formula, space group, case, observed, theory, remark, result
Na, P63/mmc, -, "Debye temperature = 159 K (hcp, calorimetric, low-temperature limit); Na (Im-3m): transverse speed of sound = 1.7 km/s (293 K)", PBEsol, -, polycrystalline transverse sound velocity 1.664 km/s; Debye temperature derived from elastic moduli 169.3 K
cadmium thiogallate (CdGa2S4), -, -, "band gap = 3.44 eV (single crystal, photoelectric measurements)", SCAN, -, calculated band gap Eg 2.7 eV
wurtzite silver bromide, -, -, "AgBr (Fm-3m): Poisson's ratio = 0.399, longitudinal speed of sound = 3.06 km/s (low temperature, LA phonon velocity near zone centre), Debye temperature = 144 K", PBEsol, -, elastic stiffness coefficient c33 43.10 GPa; elastic stiffness coefficient c44 3.48 GPa; νH 0.448; vL (polycrystal) 2.787 km/s; polycrystalline transverse sound velocity 0.853 km/s; Debye temperature derived from elastic moduli 94.30 K
intermetallic NaAg2, Fd-3m, biaxially strained by +1.5% in the (001) plane, "unstrained NaAg2 (Fd-3m): band gap = 0 eV (a metal, no gap)", r²SCAN, -, calculated band gap Eg 0.0 eV
LaPb3, Pm-3m, -, -, PBE+D3(BJ), doubtful, ⟨vF⟩ 5.671 10⁵ m/s
rock salt indium monoselenide, Fm-3m, -, InSe (phase not stated): density = 5.55 g/cm³, PBEsol, -, density 6.564 g/cm3; mean NN distance 2.905 angstrom; a-axis lattice constant 5.810 angstrom; average Se-site bond length (6 nearest neighbors) 2.905 angstrom
diamond-cubic germanium, Fd-3m, at 1 GPa, -, RPBE, -, DOS within ~0.2 eV of EF 0.021 states/eV per atom
scandium aluminum nitride (ScAlN2), P3m1, -, -, PET-OMat-S+D3(BJ) (machine-learned potential), -, "lattice thermal conductivity at 300 K, averaged over x, y and z 69.04 W m⁻¹ K⁻¹; in-plane (⊥ c) lattice thermal conductivity at 300 K 73.54 W m⁻¹ K⁻¹; lattice thermal conductivity κL along c at 300 K 60.05 W m⁻¹ K⁻¹; average lattice thermal conductivity of the isotopically pure crystal at 300 K 69.08 W m⁻¹ K⁻¹"
zinc blende gallium nitride, -, -, electron mass = 0.15 m_e (zincblende), PBE+D3(BJ), -, CBM effective mass 0.14 m0
calcium magnesium arsenide (CaMg2As2), P-3m1, -, -, HSE06@PBE, -, calculated band gap Eg 1.9 eV
hexagonal close-packed yttrium, -, biaxially strained by -0.75% in the (11-20) plane, unstrained Y (P63/mmc): volume = 33.18 Å³/atom (diffraction), MEAM (force field), -, volume 33 Å^3/atom
intermetallic CrW, Pm-3m, -, -, PBE, -, volume 14 Å^3/atom
intermetallic AuAg2In, P-3m1, -, -, PET-MAD-S 1.6 (machine-learned potential), without LO-TO splitting, highest Γ-point phonon frequency 165 cm⁻¹
rock salt tantalum carbide, Fm-3m, -, "bulk modulus = 283 GPa (rock salt, single crystal, from measured single-crystal elastic constants)", PBEsol, -, bulk modulus K 347 GPa
ZrSiC2, P6_3mc, -, -, revPBE, -, calculated band gap Eg 0.9 eV
intermetallic Ti2PtAl, I4/mmm, -, -, PBEsol, -, E_f -0.7 eV atom⁻¹
fluorite-type nickel disilicide, -, at 6 GPa, NiSi2 (Fm-3m) at ambient pressure: volume = 13.17 Å³/atom (diffraction), r²SCAN, -, volume 13 Å^3/atom
tungsten vanadium carbide (WVC2), P-6m2, -, -, PBEsol, -, DOS within ~0.2 eV of EF 0.662 states/eV per atom; ⟨vF⟩ 2.708 10⁵ m/s; GH 209.5 GPa; Young's modulus E in the Hill approximation 523.7 GPa; elastic stiffness coefficient c11 600.4 GPa; elastic stiffness coefficient c12 219.0 GPa
Pb, Fm-3m, -, -, PBE, doubtful, DOS within ~0.4 eV of EF 0.555 states/eV per atom
PbBe2P2, P-3m1, -, -, PET-MAD-S 1.6 (machine-learned potential), -, elastic stiffness coefficient c44 26.67 GPa; νH 0.275; vL (polycrystal) 4.692 km/s; polycrystalline transverse sound velocity 2.616 km/s; Debye temperature derived from elastic moduli 336.6 K
rock salt magnesium sulfide, Fm-3m, "ε_[110] = +1.5%, uniaxial", "unstrained MgS (cubic, Fm-3m): density = 2.68 g/cm³ (298 K)", PBEsol, -, density 2.671 g/cm3; mean NN distance 2.582 angstrom; shortest S nearest-neighbour distance 2.582 angstrom; distance from S to its farthest first-shell neighbor 2.605 angstrom; avg. transverse strain εT -0.320 %
vacancy-ordered double perovskite rubidium hexachlorostannate, -, at 1.5 GPa, "Rb2SnCl6 (Fm-3m) at ambient pressure: optical gap = 4.42 eV (powder, diffuse reflectance)", SCAN, -, calculated band gap Eg 2.9 eV
K4HI3, Pm-3m, -, -, PBEsol, -, Debye temperature derived from elastic moduli 148.0 K
Li4H3Cl, Pm-3m, -, -, PET-OMAD-S (machine-learned potential), -, bulk modulus K 33 GPa
rock salt rubidium fluoride, Fm-3m, -, band gap = 10.35 eV (NaCl structure), HSE06@PBE, -, calculated band gap Eg 7.8 eV
rock salt magnesium selenide, -, -, -, LDA, -, volume 20 Å^3/atom
barium aluminum silicide (BaAlSi), P-6m2, -, -, PW91, -, DOS within ~0.2 eV of EF 0.564 states/eV per atom; ⟨vF⟩ 4.179 10⁵ m/s
intermetallic Ni3Cu3Sn2, P-6m2, -, -, r²SCAN, -, bulk modulus K 156 GPa
magnesium cadmium selenide (MgCd2Se3), I-4m2, -, -, PBEsol, -, density 4.888 g/cm3; mean NN distance 2.604 angstrom; a-axis lattice constant 4.286 angstrom; c 17.98 angstrom; average Se-site bond length (4 nearest neighbors) 2.615 angstrom
CoGa3, P4/mmm, on the lattice of CoAl3, -, PBEsol, -, mean NN distance 2.524 angstrom; first-shell ⟨d⟩ at the Ga site 2.773 angstrom
intermetallic RuPtAgGa, F-43m, -, -, r²SCAN, -, volume 15 Å^3/atom
C, Fd-3m, +1.6% uniaxial strain along [001], "unstrained C (Fd-3m): thermal conductivity = 2200 W/(m K) (300 K); unstrained C (diamond, Fd-3m): thermal conductivity = 2000 W/(m K), thermal conductivity = 2000 W/(m K) (type I)", PBEsol, -, "softest optical mode frequency at q = 0 (negative if unstable) 1287 cm⁻¹; lattice thermal conductivity at 300 K, averaged over x, y and z 2226 W m⁻¹ K⁻¹; in-plane (⊥ c) lattice thermal conductivity at 300 K 2225 W m⁻¹ K⁻¹; lattice thermal conductivity κL along c at 300 K 2228 W m⁻¹ K⁻¹; average lattice thermal conductivity of the isotopically pure crystal at 300 K 3083 W m⁻¹ K⁻¹"